Computed values

TiGaB (space group P-6m2), -1% biaxial strain in the (0001) plane
functional: HSE
volume: 11.9 Å³/atom

Cu2ZnSnS4 (space group I-42m), -1.5% uniaxial strain along [100]
functional: r²SCAN
volume: 19.7 Å³/atom
experiment: unstrained Cu2ZnSnS4 (I-4): volume 20.02 Å³/atom (293 K, diffraction)

AuLaSO2 (space group P2_1, monoclinic), -1.2% biaxial strain in the (001) plane
functional: HSE
volume: 20.1 Å³/atom

Au2KRbSeS (space group Amm2, orthorhombic)
functional: HSE
volume: 31.9 Å³/atom